Formula; Symmetry; Case; Functional; Remark; Result; lab value
NiAs-type NbS; P6₃/mmc; -1% uniaxial strain along [1-100]; r²SCAN; -; volume 15.6 Å³/atom; unstrained NbS (P63/mmc): volume 15.42 Å³/atom (diffraction)
2H-InAs; -; -; r2SCAN+D3(BJ)-ATM+SOC; -; volume 28.1 Å³/atom; InAs (F-43m): volume 27.79 Å³/atom (diffraction)
IrPdCuAl; F4̄3m; -; MACE-MPA-0 (machine-learned potential); -; lowest optical phonon at the zone centre (negative if imaginary) 140.8 cm⁻¹; -
Mg₂HgN₂; C2/m; -; GGA-PBEsol; -; mean electron mass 0.28 m_e; -
Pb₃CdSe₄; R3̄m; -; r²SCAN; without LO-TO splitting; top optical phonon 156 cm-1; -
Li₃PSe₄; P4̄3m; -; B1WC; without LO-TO splitting; top optical phonon 477 cm-1; -
Pt₂CuAl; P4/mmm; -; r2SCAN+rVV10; -; volume 13.6 Å³/atom; -
Ti4NbCo5; P4/mmm; at 4.5 GPa; GGA-PBEsol; -; net moment 0.16 μB/atom; -
Sr₃SSe₂; P3̄m1; at 1 GPa; BEEF-vdW; -; volume 29.9 Å³/atom; -
TlAlMo2O8; P-3m1; -; vdW-DF2; -; volume 17.5 Å³/atom; -
Ti4C3N; Pm-3m; -; SevenNet-l3i5 (machine-learned potential); -; energy of formation -1.17 eV/atom; -
Pt₄Pd₃In; I4/mmm; on the lattice of Pt4Pd3Al; GGA-PBEsol; -; density of states within about 0.2 eV of the Fermi level 1.188 states/eV per atom; -